ZnCu2SiS4 (Pc, no. 7) was studied in r²SCAN+rVV10, where its volume equals 17.7 Å³ per atom. In experiments on ZnCu2SiS4 (Pmn21), the volume is 18.26 Å³/atom (296 K, diffraction).

Within HSE06, CdZn4Se5 (I-4m2) is found to have a calculated least direct gap of 2.06 eV, a calculated band gap with spin-orbit coupling of 1.92 eV, a density of 5.26 g/cm³ and an energy above competing phases of 8 meV/atom. As measured, Cd0.2Zn0.8Se (alloy, zincblende, F-43m) has a band gap of 2.37 eV (film, 300 K, spectroscopic ellipsometry).

Within r²SCAN, the (210) surface of HfCuGe (Pnma) is found to have a surface energy of 1.56 J/m².

Within r²SCAN, CoCu2O5 (C2/c, no. 15) is found to have a volume of 9.3 Å³ per atom.

AsTe (100) (Fm-3m, no. 225) was studied in r²SCAN, where its surface energy equals 0.21 J/m².

Within PBE0, CuSi15N32 (R-3, no. 148) is found to have a volume of 7.3 Å³ per atom.

Ag8NbB7C32N32 (R3, no. 146) was studied in r²SCAN (remark: the magnetic order is undecided), where its net moment equals 0.03 μB per atom.

Zr2Y3Sb3 (10-11) (P63/mcm, no. 193) was studied in r²SCAN+rVV10, where its surface energy equals 1.53 J/m².

Within r²SCAN, the (411) surface of La3Au3Sb4 (I-43d) is found to have a surface energy of 0.94 J/m².

Within r²SCAN (on a learned potential's structures, which DFT didn't relax again where its forces were small, with any size correction from that potential's own relaxations), K2NiF4-type SnBa2O4 (ion: Cu, by: interstitial, directions: 1) (remark: here with no correction for the supercell's size) is found to have a migration barrier for interstitial Cu along the easiest path of 0.61 eV.

Pd4YSi2 (Pnma, no. 62) was studied in r²SCAN, where its density equals 8.50 g/cm³, its energy above competing phases equals 52 meV/atom, its cohesive energy equals 5.10 eV/atom and its states at Fermi level equals 0.29 per eV per atom.

Within HSE06, BaBiO5N (Cm, no. 8) is found to have a calculated least direct gap of 3.42 eV.

Within r²SCAN, Be32Se31Cl (P-43m, no. 215) is found to have a calculated band gap of 0.00 eV.

BaRh3Ge2 (Imma) was studied in PBEsol, where its volume equals 17.8 Å³ per atom.

GaNaTe2 (I-42d, no. 122) was studied in r²SCAN+rVV10, where its volume equals 32.9 Å³ per atom.

YSe2 (Immm, no. 71) was studied in the study of doping limits (r²SCAN+rVV10, against HSE06's band edges), where its n-type doping limit below the conduction-band bottom equals 0.807 eV.

magnesite (MgCO3) was studied in HSE06, where its calculated band gap equals 7.18 eV.

Within r²SCAN, YRh3Sb (I4mm) is found to have a net moment of 0.00 μB per atom.

FeMn3ScYGe4 (Pmm2, no. 25) was studied in r²SCAN, where its energy of formation equals -0.49 eV per atom.

Ag2P3 (C2/m) was studied in r²SCAN, where its shear modulus equals 21 GPa and its Young's modulus equals 57 GPa.

Cd2SeS (Pna21, no. 33) was studied in a fit to the RPA's screening (on r²SCAN's bands), where its inverse range of the screening equals 1.19 Å⁻¹.

Within r²SCAN+rVV10, Nd2RhSi3 (P6/mmm) (remark: 4f moments left out) is found to have a net moment of 0.00 μB per atom.

Within HSE06, UAgF6 (P42/mcm, no. 132) is found to have a calculated least direct gap of 3.78 eV.

brownmillerite Sr2In2O5 (Ima2) was studied in DD-r²SCANH with spin-orbit coupling, where its calculated band gap equals 3.37 eV.

Within the study of adsorption in HSE06 (starting from r²SCAN's structures), NiGeO3 (0001) (R-3, no. 148) is found to have an adsorption energy of OH by HSE06 of 1.40 eV.

Interstitial Ne in monoclinic CoGe (C2/m) was studied in r²SCAN (remark: with one Co atom pushed out of its site, with the framework broken), where its binding energy of one added Ne atom equals -3.78 eV.

Within r²SCAN+rVV10, CS14 (R-3m, no. 166) is found to have a shear modulus of 5 GPa and a Young's modulus of 14 GPa.

Within r²SCAN, W2InAgO8 (P2/c, no. 13) is found to have an electronic permittivity by r2SCAN of 4.98.

Within r²SCAN, In3Mg (111) (Pm-3m, no. 221) (remark: on (111), next to In and Mg) is found to have an energy of H2O's fragments side by side in r2SCAN of -0.33 eV.

Within r²SCAN, the (111) surface of Ta2Cu (I4/mcm) is found to have a work function of 4.21 eV.

SnGa4S7 (Pc, no. 7) was studied in r²SCAN+rVV10, where its volume equals 22.9 Å³ per atom. In experiments on SnGa4S7 (Pc), the volume is 22.91 Å³/atom (293 K, diffraction).

Within HSE06, Ga5Sc3O12 (Ia-3d, no. 230) is found to have a static permittivity of 22.8.